1. C13H16Ru (P212121), at 2 GPa: HSE06+D3 V/N 8 Å³/atom; vs experimental value: C13H16Ru (P212121) at ambient pressure: volume 8.90 Å³/atom (150 K, diffraction)